Simulation summary

According to PBE+D3(BJ), In5AlP4As2 [Cm] has a conduction-band effective mass of 0.05 m_0.
According to r2SCAN, calcite-type FeBO3 (-0.8% uniaxial strain along [0001]) (remark: not the ground state) has a cell length a of 4.653 Å, a lattice constant c of 14.37 Å, a crystal density of 4.241 g/cc, a ⟨dNN⟩ of 1.510 Å, a minimum first-shell coordination distance d_min of O of 1.379 Å and a maximum distance from O to its first-shell neighbors of 1.379 Å. When unstrained FeBO3 (rhombohedral calcite structure, R-3c) is measured, a = 4.626, c = 14.493 Å (single crystal). When unstrained FeBO3 (trigonal, R-3c) is measured, the density is 4.28 g/cm³ (298 K, X-ray density).
At the WC level, Sr2Zr2Ir4Ga [C2/m] shows a density of states within about 0.2 eV of the Fermi energy of 0.587 states/eV per atom.
According to PBE, Li2TaNbO6 [R-3] (-3% biaxial strain in the (11-20) plane) has a strain energy per atom of 21.62 meV per atom and a half-trace of the in-plane stress tensor (compression negative) of -10.67 GPa.
At the r2SCAN level, cubic antiperovskite Na3OCl (+2% biaxial strain in the (001) plane, other dimensions held) (remark: without LO-TO splitting) shows a top zone-centre optical mode of 423 1/cm.
At the PBEsol level, Zr4VCr2N7 [C2/m] shows a V/N of 10.6 Å³ per atom.
At the PET-MAD-S 1.6 (machine-learned potential) level, YScSi2O7 [C2] (+3.6% biaxial strain in the (001) plane) shows a V/N of 12.6 Å³ per atom.
At the PBE level, LuNiC2 [Amm2] shows a formation energy of -0.36 eV atom⁻¹.
At the PBE level, CdMoCl6 [R-3m] shows a density of states within about 0.2 eV of the Fermi energy of 0.662 states/eV per atom, a spin polarization near EF of 100 % and a maximum site-projected spin moment of 1.924 μB.
According to HSE06@PBE, cubic LaAlO3 [Pm-3m] (+2.4% biaxial strain in the (001) plane, other dimensions held) has a calculated Eg (direct) of 5.120 eV. Measurements on unstrained LaAlO3 (perovskite, R-3c) find a band gap of 5.6 eV.
According to PBEsol, InCl [Cmcm] (+2.4% uniaxial strain along [010]) has a maximum distance from In to its first-shell neighbors of 3.414 Å and an avg. transverse strain εT of -0.627 %.
According to PET-OMat-S (machine-learned potential), GdLaPd4 [F-43m] (+1% biaxial strain in the (001) plane) has a strain energy per atom of 1.364 meV per atom and a half-trace of the in-plane stress tensor (compression negative) of 1.061 GPa.
At the PBEsol level, TaNb2C3 [R32] (+3% uniaxial strain along [0001]) (remark: without LO-TO splitting) shows a top zone-centre optical mode of 503 1/cm.
According to PBE, ordered ZrMo0.5W0.5Si4 [C222] has a density of states within about 0.4 eV of the Fermi energy of 0.311 states/eV per atom.
According to GFN1-xTB (tight binding), wurtzite GaN (+4.5% biaxial strain in the (0001) plane) has a V/N of 13.9 Å³ per atom. Experiment gives unstrained GaN (P63mc) a volume of 11.52 Å³/atom (diffraction).
At the EAM (force field) level, CuAl3 [Cmmm] shows a V/N of 14.0 Å³ per atom.